Calculated properties

* Al2Si2O7 (space group Fd-3m): r²SCAN volume 8.3 Å³/atom
* Hf4ZrSnN8 (space group Amm2), under uniaxial strain of -2.4% in the [010] direction: SevenNet-l3i5 (machine-learned potential) volume 12.0 Å³/atom
* CdHfN2 (space group I41/amd): PET-MAD-S 1.6 (machine-learned potential) volume 12.6 Å³/atom
* ordered Hf0.5Zr0.5B (space group P4/mmm): vdW-DF-C09 volume 14.2 Å³/atom
* Ti4CoCu (space group P4/mmm), +1% isotropic strain within the (110) plane: GGA-PBEsol volume 14.4 Å³/atom
* Li2PbSnS2Se2 (space group P-42m), P2-ordered, unlike-pair fraction 67%: GGA-PBEsol volume 23.0 Å³/atom
* brannerite-type ZnV2O6 (space group C2/m), +1% uniaxial strain along [001]: GGA-PBEsol volume 11.0 Å³/atom; vs measured: unstrained ZnV2O6 (C2): volume 11.07 Å³/atom (diffraction)
* Co3Pd5 (space group P4/mmm), +3% isotropic strain within the (001) plane: LDA volume 13.1 Å³/atom